Calculated properties

Calculations on CrRu2Pb in R-3m with r²SCAN yield a ΔE_f of 0.22 eV atom⁻¹.
Calculations on Zr2FeZn3 in R-3m with LDA yield a calculated bandgap of 0.00 eV.
Calculations on Pt2Pd2Cd in Immm, no. 71 with PBEsol yield a volume of 15.4 Å³ per atom.
Calculations on Mg6InSn in P4/mmm with r²SCAN yield a ΔE_f of -0.12 eV atom⁻¹.
With HSE12s, we obtain for TaNbCo3Cu in R3m (+3% biaxial strain in the (0001) plane) a lowest Γ-point phonon frequency excluding acoustic modes (imaginary reported as negative) of 108.3 cm⁻¹.
With optB88-vdW, we obtain for Ca2LaNbO6 in R3, no. 146 a volume of 14.6 Å³ per atom.
Calculations on AgSn2 in R-3m with MS2 yield a calculated bandgap of 0.00 eV.
Calculations on NiV in Pm-3m, no. 221 (at the lattice parameters of MoV) with vdW-DF2 yield a magnetic moment per atom of 1.02 μ_B/atom.
Calculations on Hf2WAl3 in R-3m (+3% uniaxial strain along [0001]) with HISS yield a volume of 17.6 Å³ per atom.
Calculations on NiSi in P213 (on the lattice of NiGe) with HSEsol (remark: without LO-TO splitting) yield a maximum zone-center phonon frequency (no LO-TO splitting) of 339 cm⁻¹. Measurements on NiSi (Pnma) find a highest zone-centre phonon of 398 cm⁻¹ (film, Raman scattering at room temperature).
With rVV10, we obtain for TlGaSSe in C2/m, no. 12 ([100] axis strained uniaxially by +3%) (remark: without LO-TO splitting) a maximum zone-center phonon frequency (no LO-TO splitting) of 268 cm⁻¹.
Calculations on Hg3Zn5S7Se in P3m1, no. 156 with PET-MAD-S 1.6 (machine-learned potential) (remark: without LO-TO splitting) yield a maximum zone-center phonon frequency (no LO-TO splitting) of 330 cm⁻¹.